DFT results

crystal & space group & case & functional & remark & average volume per atom [Å^3/atom] & experimental value \\
\hline
Ta2CrMn2Co & C2/m & - & DFT (PBEsol) & - & 12.7 & - \\
Cu$_{2}$In$_{3}$ & P$\bar{3}$m1, no. 164 & - & PET-OMat-S (machine-learned potential) & - & 20.1 & - \\
Ti$_{5}$WSb$_{2}$ & P$\bar{4}$m2, no. 115 & - & DFT (PBEsol) & - & 16.8 & - \\
hexagonal niobium diboride & - & - & MS-B86bl & - & 9.2 & - \\
NbCoGa2 & P4/mmm & - & HSE06 hybrid DFT & - & 14.2 & - \\
Sr4Ti3O10 & I4/mmm & -0.5% biaxial strain in the (001) plane & TM & - & 12.7 & - \\
zinc silicon nitride & P3m1, no. 156 & pressurized to 3 GPa & DFT (PBEsol) & - & 10.3 & - \\
NbMo2C2 & R-3m & - & HSE06 hybrid DFT & - & 11.8 & - \\
calcium metaniobate & C2/m, no. 12 & - & DFT (PBEsol) & - & 13.6 & CaNb2O6 (Pbcn): volume 12.41 Å³/atom (diffraction) \\
1T-niobium ditelluride & P$\bar{3}$m1, no. 164 & +0.75% [11$\bar{2}$0] uniaxial strain & rVV10 & - & 28.0 & unstrained NbTe2 (C2/m): volume 26.20 Å³/atom (diffraction) \\
RuCo$_{2}$Ni$_{2}$ & R$\bar{3}$m, no. 166 & -0.8% (0001) biaxial strain & HISS & doubtful & 12.7 & - \\
Ga$_{5}$PSb$_{4}$ & I$\bar{4}$, no. 82 & - & DFT (PBEsol) & - & 26.6 & - \\